First-principles data

With vdW-DF-cx, we obtain for L12 FePt$_3$ (space group No. 221) a Fe spin magnetic moment m$_s$ of 3.30 Bohr magnetons and a Pt spin magnetic moment m$_s$ of 0.15 Bohr magnetons. As measured, it has an ordered moment of 3.3 μB (Cu3Au type, for Fe, 0 K, saturation moment). With r²SCAN0, we obtain for NaB3O5 (space group P21/c) a lattice parameter along the a axis of 8.895 Å, a b-axis lattice constant of 11.028 Å, a lattice parameter c of 11.998 Å and an angle between the a and c axes of 90.43 degrees. Calculations on monoclinic CuF$_2$ with r²SCANh yield a computed VBM–CBM gap of 3.3 eV. Calculations on fcc Ca with B3LYP yield an elastic constant C$_{33}$ of 22.3 GPa, an elastic constant C$_{44}$ of 15.8 GPa and an elastic constant C$_{66}$ of 15.8 GPa. Measurements on it find a C44 of 14 GPa (single crystal). With r²SCAN+D3, we obtain for EuO (space group No. 225) a longitudinal sound speed of 4.75 km/s, a speed of sound (shear) of 2.77 km/s and a Θ$_D$ of 362 K. In experiments on EuO (Fm-3m), the Debye temperature is 350 K. Calculations on 1T-CrTe2 (space group P-3m1) with HSE06+D3 (remark: D3 may have made this false) yield a ΔH$_f$ of -0.5 eV per atom. Calculations on α-NaVO$_3$ (space group No. 15) with PBE+D3 yield an average volume per atom of 14 Å³ per atom. Experimentally, NaVO3 (Cc) has a volume of 13.74 Å³/atom (diffraction). With r²SCAN0, we obtain for Rb$_3$Ta$_2$AsS$_{11}$ (space group No. 9) a ΔH$_f$ of -1.0 eV per atom. With LDA, we obtain for orthorhombic LaScO3 (space group Pnma) an average volume per atom of 13 Å³ per atom. In the lab, LaScO3 (Pnma) shows a volume of 13.31 Å³/atom (diffraction). Calculations on D022 TiAl$_3$ (space group No. 139) with PET-OMat (a learned potential that was trained on PBE), at its own relaxed structure and not DFT's yield a ΔH$_f$ of -0.4 eV per atom. When TiAl3 (I4/mmm) is measured, the formation enthalpy is -147.7 kJ/mol (298 K, direct reaction calorimetry). Calculations on marcasite-type RuP$_2$ (space group No. 58) with revPBE yield a lattice parameter along the a axis of 5.155 Å, a b-axis lattice constant of 5.941 Å and a lattice parameter c of 2.912 Å. In experiments on it, a = 5.117, b = 5.891, c = 2.871 Å (diffraction, on the paper's own axes). Calculations on Ba$_4$Cu$_3$Ge$_{20}$ (space group No. 223) with MS2 yield an average volume per atom of 22 Å³ per atom. Experiment gives it a volume of 22.53 Å³/atom (diffraction).